Computed values

When unstrained C14H14N4O4 (P-1) is measured, the volume is 9.93 Å³/atom (298 K, diffraction). According to rVV10, triclinic C₁₄H₁₄N₄O₄ (space group P-1, No. 2) (biaxial ε∥ = +3%, (100) plane) has a volume of 9.4 Å3/atom.
At the DFT-PBEsol level, orthorhombic Al₅As₄Sb (space group Imm2, No. 44) shows a volume of 24.1 Å3/atom.
According to DFT-PBEsol, tetragonal Mn₅Fe₂Ni₇ (space group P4/mmm, No. 123) (biaxial ε∥ = +2.4%, (001) plane) has a volume of 11.9 Å3/atom.
At the BLYP level, Ti3Mg (space group Pm-3m) shows a volume of 18.4 Å3/atom.